Calculated properties

titanium vanadium indium carbide TiV3In2C2 (P3m1, trigonal) by GGA-PBEsol -> V/N 13 A^3/atom
monoclinic YHO2 by GGA-PBEsol -> V/N 11 A^3/atom
CdGeO2 (Cm, monoclinic) by rev-vdW-DF2 (remark: doubtful: it relaxed to a cell whose proportions differ from the given one's by over 8%) -> V/N 14 A^3/atom
LaFe2Ga intermetallic (P63/mmc, hexagonal) by GGA-PBEsol -> V/N 18 A^3/atom
Mg2BO3F (R-3c, rhombohedral) by GGA-PBEsol -> V/N 16 A^3/atom [experiment: Mg2BO3F (Pnma): volume = 9.69 Å³/atom (diffraction)]
TaMoS2Se2 (P-6m2, hexagonal), ε_biax = -1.6% in the (0001) plane by rev-vdW-DF2 -> V/N 19 A^3/atom
potassium barium arsenide KBaAs (P-62m, hexagonal) by MS2 -> V/N 35 A^3/atom
tetragonal TlInTe2 (I4/mcm), -2% biaxial strain in the (100) plane by GGA-PBEsol -> V/N 31 A^3/atom [experiment: unstrained TlInTe2 (I4/mcm): volume = 32.38 Å³/atom (diffraction)]
C8H24N6NiO4 (P-1) by rVV10 -> V/N 8 A^3/atom [experiment: volume = 8.43 Å³/atom (296 K, diffraction)]
CuTl2Cl2Br2 (I4/mmm, tetragonal) by r²SCAN -> V/N 27 A^3/atom
SnGe2SeTe2 (Cm, monoclinic), uniaxial strain ε = +1.5% along [010] by GGA-PBEsol -> V/N 27 A^3/atom
La6As2SbBi3 (C2/m) by GGA-PBEsol -> V/N 33 A^3/atom
PuGa3 intermetallic (Pm-3m, cubic) by PET-OMat-S (machine-learned potential) -> V/N 20 A^3/atom
Ca3GeO (Imma, orthorhombic), uniaxial strain ε = +0.75% along [010] by MACE-MPA-0 (machine-learned potential) -> V/N 22 A^3/atom [experiment: unstrained Ca3GeO (Pm-3m): volume = 21.14 Å³/atom (diffraction)]
BaOsFeO6 (P-31m) by r²SCAN -> V/N 14 A^3/atom
Sc2PdGa2 intermetallic (P4/mbm, tetragonal) by SevenNet-l3i5 (machine-learned potential) -> V/N 18 A^3/atom
Mo2Co3Al intermetallic (Cmmm, orthorhombic), at 6 GPa by vdW-DF2 -> V/N 13 A^3/atom
C17H15NO4 (P1, triclinic), at 1.5 GPa by r2SCAN+D3(BJ) -> V/N 8 A^3/atom [experiment: C17H15NO4 (P1) at ambient pressure: volume = 10.02 Å³/atom (293 K, diffraction)]
Mo2Ba6N6O (R-3, rhombohedral) by PET-OMat-S (machine-learned potential) -> V/N 23 A^3/atom
sodium chromium hydride Na3CrH6 (C2/m, monoclinic) by GAM -> V/N 12 A^3/atom
Mo2O2ICl7 (P1, triclinic), at 2 GPa by rev-vdW-DF2 -> V/N 22 A^3/atom
Ag5Zn2 (P-1) by PET-OMat-S (machine-learned potential) -> V/N 17 A^3/atom
CoAg4Cu5 intermetallic (P3m1, trigonal) by r²SCAN -> V/N 14 A^3/atom
silver vanadium fluoride AgVF6 (R-3, rhombohedral) by GGA-PBEsol -> V/N 14 A^3/atom